DFT results

Formula; Space group; Method; Result; experiment
ICl; P2₁/c, monoclinic; vdW-DF-cx; mean atomic volume 33.3 A^3/atom; volume 35.72 Å³/atom (diffraction)
AgPd(IO₃)₃; P1̄, triclinic; r2SCAN+rVV10; E_f -0.35 eV per atom; -
double perovskite Ca₃WO₆; -; r2SCAN+rVV10; mean atomic volume 12.7 A^3/atom; volume 12.91 Å³/atom (diffraction)
brannerite-type MgV2O6; C2/m; HSE06+D3; theoretical min. direct gap 4.32 eV; -
Li₂WO₃(TeO₃); P2₁/c, monoclinic; rev-vdW-DF2; E_f -2.00 eV per atom; -
half-Heusler TiCoSn; -; HSE06+D3; "site-resolved spin magnetic moment of Ti 0.00 Bohr magnetons; site-resolved spin magnetic moment of Co 1.34 Bohr magnetons"; -
bunsenite (NiO); -; DFT (LDA); "polycrystalline shear modulus G 76.0 GPa; isotropic modulus of elasticity E 207 GPa; Poisson coefficient ν in the isotropic approximation 0.363; C11 430 GPa; C12 163 GPa; C13 163 GPa"; shear modulus 90.77 GPa (single crystal, 298 K), Young's modulus 220 GPa (298 K, fully dense), Poisson's ratio 0.28 (single crystal, 298 K), C11 270 GPa, C12 125 GPa (298 K, ultrasonic)
alpha-CuSCN; -; BEEF-vdW; "lattice parameter a 6.836 angstrom; length of lattice vector b 11.094 angstrom; c lattice constant 7.336 angstrom"; a = 6.662, b = 10.994, c = 7.224 Å (diffraction, on the paper's own axes)